Computed values

Compound; System; Method; Average volume per atom [Å3/atom]; experimental value
ottemannite Sn2S3; (010) in-plane biaxial strain of +3%; rVV10; 25.7; unstrained Sn2S3 (Pnma): volume 23.34 Å³/atom (diffraction)